Simulation summary

Q: What does DFT-HSE06 give for L12 Ni3Au?
A: The cell volume per atom is 12.6 Å^3/atom.

In experiments on unstrained Pb3O4 (P42/mbc), the volume is 18.20 Å³/atom (293 K, diffraction).
Q: What does DFT (LDA) give for orthorhombic lead(II,IV) oxide in Pbam, no. 55 (-1.5% biaxial strain parallel to (100))?
A: The cell volume per atom is 15.5 Å^3/atom.

Task: estimate the mBEEF result for ScGaAl2N4 in Pm.
Answer: electron effective mass 0.29 m_0

Experiment gives Al2GaN3 (alloy, P63mc) a band gap of 4.87 eV (film, optical transmittance and reflectance).
Q: What does DFT-HSE06 give for orthorhombic Al2GaN3 in Immm, no. 71 (+1.5% biaxial strain parallel to (010))?
A: The theoretical energy band gap is 3.96 eV.

Q: What does rVV10 give for monoclinic WHfSe4 in C2/m, no. 12?
A: The cell volume per atom is 23.3 Å^3/atom.

Q: What does DFT-HSE06 give for monoclinic HgMgTe2 in Cm, no. 8?
A: The ρ is 5.773 g/cc, the mean nearest-neighbour (NN) spacing is 2.808 angstrom, the a is 15.29 angstrom, the b-axis lattice constant is 4.621 angstrom, the unit-cell edge length c is 7.941 angstrom and the lattice angle β of the conventional cell is 100.2 deg.

Task: estimate the SevenNet-l3i5 (machine-learned potential) result for tetragonal AlGaNiCu in P4mm, no. 99 (remark: doubtful: it relaxed to a cell whose proportions differ from the given one's by over 8%).
Answer: K0 134 GPa

Q: What does DFT-r2SCAN give for trigonal Ti2Hf2As in P-3m1, no. 164?
A: The ρ is 8.844 g/cc, the mean nearest-neighbour (NN) spacing is 2.741 angstrom, the a is 3.343 angstrom, the unit-cell edge length c is 10.24 angstrom and the mean distance between the arsenic site and the 6 closest atoms is 2.661 angstrom.

Q: What does DFT-HSE06 give for cubic AlSrO3 in Pm-3m, no. 221 (strained +1.5% in shear between [110] and [001]) (remark: without LO-TO splitting)?
A: The highest-frequency Γ mode without LO–TO splitting is 629 1/cm.

Q: What does optB86b-vdW give for rhombohedral Pb3MgS3Se in R3m, no. 160?
A: The cell volume per atom is 24.7 Å^3/atom.

Q: What does DFT-PBEsol give for BeCdHg2Te4 in I-4?
A: The longitudinal wave velocity of the polycrystalline aggregate is 3.170 km/s, the S-wave velocity of the polycrystalline material is 1.619 km/s and the Debye temperature from elastic constants is 172.5 K.

Q: What does DFT-r2SCAN give for cubic SnAl3Ru4 in Im-3m, no. 229?
A: The longitudinal wave velocity of the polycrystalline aggregate is 6.483 km/s, the S-wave velocity of the polycrystalline material is 3.601 km/s and the Debye temperature from elastic constants is 494.2 K.